compound  space group  case  functional  remark  enthalpy of formation [eV atom⁻¹]  experiment
Ca<sub>2</sub>TiSnO<sub>6</sub>  P4/mmm, #123  -  PBEsol  doubtful: it includes the strain energy of another functional's geometry  -2.65  -
Ta<sub>2</sub>O<sub>5</sub>  Pmmn, #59  -  PBE  -  -2.84  Ta2O5 (phase not stated): formation enthalpy = -489 kcal/mol, or -3.029 eV/atom (298 K)
BaSrZr2O6  P4/mmm  -  WC  doubtful: it includes the strain energy of another functional's geometry  -3.37  -
Pt2Pd3Ge2V3  P3m1  -  PBEsol  -  0.01  -
ordered In<sub>0.5</sub>Ga<sub>0.5</sub>  Pm-3m, #221  -  PBEsol  -  0.05  -
Sr₂TiMoO₆  I4/m  -  vdW-DF2  -  -3.19  -
BaNa<sub>2</sub>S<sub>2</sub>  P-3m1, #164  -  LDA  -  -1.74  -
Ru5Pt3Ag2  Cmmm  -  PBE  -  0.36  -
Zr<sub>3</sub>Ti<sub>3</sub>In<sub>2</sub>C<sub>2</sub>  P4mm, #99  -  PBE  -  -0.54  -
Ca<sub>3</sub>Ru<sub>2</sub>NiO<sub>9</sub>  Cmcm, #63  -  PBE+U  -  -2.17  -
cubic perovskite SnHfO<sub>3</sub>  -  -  MACE-MPA-0 (machine-learned potential)  -  -2.59  -
KLaHf<sub>2</sub>Se<sub>6</sub>  P4/mmm, #123  -  WC  doubtful: it includes the strain energy of another functional's geometry  -1.42  -
K<sub>4</sub>ZnPAs  R3m, #160  -  PET-OMAD-S (machine-learned potential)  -  -0.40  -
MoReSe<sub>4</sub>  P2<sub>1</sub>/m, #11  -  MACE-MPA-0 (machine-learned potential)  doubtful: it includes the strain energy of another functional's geometry  -0.43  -
ScBi<sub>2</sub>AlO<sub>6</sub>  R3, #146  -  PBE  -  -2.18  -
HfCoNiSi<sub>2</sub>  Cccm, #66  -  r2SCAN  doubtful: it includes the strain energy of another functional's geometry  -0.72  -
WMoS<sub>2</sub>Se<sub>2</sub>  P3m1, #156  -  vdW-DF2  doubtful: it includes the strain energy of another functional's geometry  -0.59  -
Ni<sub>3</sub>InBi  P-6m2, #187  -  AM05  doubtful: it includes the strain energy of another functional's geometry  0.07  -
WRe<sub>3</sub>STe<sub>7</sub>  Pm, #6  -  r²SCAN+rVV10  -  -0.07  -
BaFeO<sub>3</sub>  Pm-3m, #221  moments aligned ferromagnetically  r2SCAN  -  -2.19  -
YGa<sub>2</sub>  P6/mmm, #191  -  LDA  -  -0.73  formation enthalpy = -204.3 kJ/mol (powder, high-temperature direct synthesis calorimetry)
NbMoS<sub>4</sub>  P-6m2, #187  -  PBE+D3(BJ)  -  -1.08  -
α-CsPbI<sub>3</sub>  Pm-3m, #221  -  PET-MAD-S 1.6+D3(BJ) (machine-learned potential)  -  -1.38  CsPbI3 (Pnma): formation enthalpy = -538.9 kJ/mol (solution calorimetry in DMSO)
ZnSnO<sub>3</sub>  R32, #155  -  PBE  -  -1.50  -